TaAl6, (101) film, about 8 Å thick ({771} on the underlying cubic axes), with Ga for the outermost Al
functional: DFT (PBEsol)
theoretical VBM–CBM gap: 0.00 eV

Sc-Zr-Zn compound ScZrZn<sub>2</sub> (Fm-3m), (1 1 0)-oriented surface, film 9.3 angstroms in thickness
functional: HSE12s+SOC
theoretical VBM–CBM gap: 0.00 eV

N2 O1 Zr6 (0 0 1) surface (Pnnm), film 4.9 angstroms in thickness
functional: hybrid DFT (HSE06)
theoretical VBM–CBM gap: 0.00 eV

strontium rhodium oxide SrRh<sub>2</sub>O<sub>6</sub> (P-31m), (11-20)-oriented surface, film 10.4 angstroms in thickness
functional: hybrid DFT (HSE06)
remark: doubtful: the cells may be in different spin or electronic states, so their differences needn't come from the stated change
theoretical VBM–CBM gap: 0.77 eV

Fe-Mn-Co-Pt compound FeMn<sub>2</sub>Co<sub>3</sub>Pt<sub>4</sub> (Amm2)
functional: DFT (PBEsol)
theoretical VBM–CBM gap: 0.00 eV

Mn-Co-Ni compound Mn<sub>2</sub>CoNi (I-4m2), (1 0 0)-oriented surface, film 7.0 angstroms in thickness
functional: DFT (PBEsol)
remark: doubtful
theoretical VBM–CBM gap: 0.00 eV

Nb-Cr-Pt compound NbCrPt<sub>14</sub> (P-1)
functional: DFT (PBEsol)
theoretical VBM–CBM gap: 0.00 eV

niobium telluride Nb<sub>5</sub>Te (Cmmm), (0 1 0)-oriented surface, film 6.9 angstroms in thickness
functional: DFT (PBEsol)
theoretical VBM–CBM gap: 0.00 eV

Ag-Al compound Ag<sub>5</sub>Al<sub>3</sub>, thin film exposing the (100) face, film thickness ca. 9 Å, Miller indices {103} in the underlying tetragonal lattice, Cu substitution at the outermost Ag positions
functional: HSE12
theoretical VBM–CBM gap: 0.00 eV

titanium(IV) oxide (0 0 1) surface (Pnma), film 13.6 angstroms in thickness
functional: WC
theoretical VBM–CBM gap: 2.46 eV
observed: bulk TiO2 (anatase, I41/amd): band gap = 3.2 eV

Sr-Ca-Ag compound Sr<sub>2</sub>CaAg<sub>3</sub> (P-3m1), (10-10)-oriented surface, film 4.6 angstroms in thickness
functional: DFT (LDA)
theoretical VBM–CBM gap: 0.00 eV

NaZr2AsTe2 (R-3m), (11-20) surface, 5.9 Å film
functional: DFT (r2SCAN)
theoretical VBM–CBM gap: 0.00 eV